Calculated properties

formula & symmetry & system & method & result & observed \\
\hline
Ru3Ta2 & I4/mmm & (001) face & DFT (r2SCAN) & r2SCAN-calculated hydrogen adsorption energy ΔE_H -0.549 eV & - \\
Mn4N3 & P4/mmm & (110) surface, slab: large & DFT (r2SCAN) & r2SCAN-calculated hydrogen adsorption energy ΔE_H -0.10 eV; r2SCAN-calculated nitrogen adsorption energy ΔE_N -1.18 eV; difference in adsorption energies (H minus N) at the r²SCAN level 1.08 eV & - \\
CuGaTeS & I212121 & - & r2SCAN+rVV10 & shear modulus of elasticity 31 GPa; Young's modulus of elasticity 82 GPa & - \\
SnHgAg2Se3S & P1 & - & r2SCAN+rVV10 & bulk modulus B 38 GPa & - \\
ordered SnTe0.25S0.75 & Pm & - & G₀W₀@r2SCAN (with r2SCAN's spin-orbit coupling added) & calculated spin-orbit-corrected G0W0 minimum direct gap 1.19 eV; calculated offset of the smallest direct gap above the band gap in G0W0 with SOC 0.30 eV & - \\
zircon scandium orthovanadate & - & - & a search for surface states (r2SCAN) & surface band gap (semilocal DFT) 2.76 eV & - \\
GaAl3P4 & P-43m & Ni on Ga's site & the study of a defect (r2SCAN, against HSE06's band edges) & defect formation energy at mid-gap under the most favorable growth conditions 1.86 eV & - \\
Al8As7N & F-43m & - & r2SCAN+rVV10 & total magnetic moment per atom 0.00 Bohr magnetons per atom & - \\
spinel cadmium indium oxide & - & - & DFT (r2SCAN) & average volume per atom 13.9 Å³ per atom & volume = 13.75 Å³/atom (diffraction) \\
Bi2YO4Br & P4/mmm & - & hybrid DFT (HSE06) & calculated E_gap 2.23 eV & - \\
cubic dicalcium germanide & - & - & DFT (r2SCAN) & calculated E_gap 0.82 eV & - \\
ReNa2O3 & P6_3/mcm & - & DFT (r2SCAN) & average volume per atom 13.5 Å³ per atom & - \\
Lu7Bi8HfO32 & I4 & (121) surface & DFT (r2SCAN) & γ_surf 1.19 J m-2 & - \\
GeSb3Se6 & R3 & (0001) face & DFT (r2SCAN) & γ_surf 0.10 J m-2 & - \\
Mn5Fe5Ga2 & Cm & - & DFT (r2SCAN) & shear modulus of elasticity 55 GPa; Young's modulus of elasticity 140 GPa & - \\
zinc aluminate spinel & Fd-3m & - & hybrid DFT (HSE06) & calculated minimum vertical gap between the valence and conduction bands 5.99 eV; ρ 4.62 g/cm3; ΔE vs. competing phases -70 meV per atom & density = 4.58 g/cm³ (spinel, specific gravity) \\
La16Mo7O44(SeO4) & Cm & - & hybrid DFT (HSE06) & average volume per atom 16.0 Å³ per atom & - \\
orthorhombic CoMnSi & Pnma & (101) face & DFT (r2SCAN) & r2SCAN-calculated carbon adsorption energy ΔE_C 2.164 eV; adsorption energy of CH3 calculated with the r²SCAN functional 0.03 eV; E_ads(C) − E_ads(CH3) (r²SCAN) 2.14 eV & - \\
C15 Laves phase BaPd2 & Fd-3m & - & DFT (r2SCAN) & ρ 9.03 g/cm3; ΔE vs. competing phases -73 meV per atom; cohesive energy 4.06 eV atom⁻¹; DOS at the Fermi level 0.19 per eV per atom & - \\
MgLa2BaO5 & Immm & - & DFT (r2SCAN) & average volume per atom 15.6 Å³ per atom & - \\
Rh & Fm-3m & (111) surface, slab: large & the study of adsorption in HSE06+D4 (starting from r2SCAN's structures) & E_ads of CO (HSE06+D4) -2.33 eV & - \\
lithium lanthanum double tungstate (LiLaW2O8) & P-1 & - & DFT (r2SCAN) & bulk modulus B 78 GPa & - \\
Au2Y & I4/mmm & - & DFT (r2SCAN) & shear modulus of elasticity 39 GPa; Young's modulus of elasticity 105 GPa & - \\
VCa3N3 & Cmcm & - & r2SCAN+rVV10 & average volume per atom 15.7 Å³ per atom & volume = 16.04 Å³/atom (diffraction) \\
In6Se7 & P21/m & (102) surface & r2SCAN+rVV10 & γ_surf 0.42 J m-2 & - \\
t-zirconium oxide & - & Be(i) center & r2SCAN, against HSE06's band edges & depth of the deepest CTL from the closest band edge 0.41 eV & - \\
CuNi4La & P-6m2 & (10-10) face & DFT (r2SCAN) & r2SCAN-calculated oxygen adsorption energy ΔE_O -2.15 eV; r2SCAN-calculated carbon adsorption energy ΔE_C 1.42 eV; difference in adsorption energies (C minus O) at the r²SCAN level 3.577 eV & - \\
wurtzite-derived Mg2SbN3 & - & - & derived from a search for surface states (r2SCAN) & semilocal Eg(surface)/Eg(bulk) 98 % & - \\
Li4Ta3NbO12 & R3 & - & hybrid DFT (HSE06) & calculated fundamental gap including spin–orbit effects 5.13 eV & LiNb0.25Ta0.75O3 (alloy, R3c): band gap = 4.18 eV (diffuse reflectance) \\
CsCl-type RhHf & - & (221) face & r2SCAN+rVV10 & electron work function 3.76 eV & - \\
Al7Ni4La3 & C2/m & - & r2SCAN+rVV10 & ΔHf -0.51 eV atom⁻¹ & - \\
CoV2Ti2 & I4/mmm & - & r2SCAN+rVV10 & maximum atomic magnetic moment μ_max 1.17 μ_B; magnetisation μ0M 0.00 T; magnitude of the spin polarization at the Fermi level 0.00 %; lowest energy among non-FM spin configurations, referenced to FM -4 meV per magnetic atom & - \\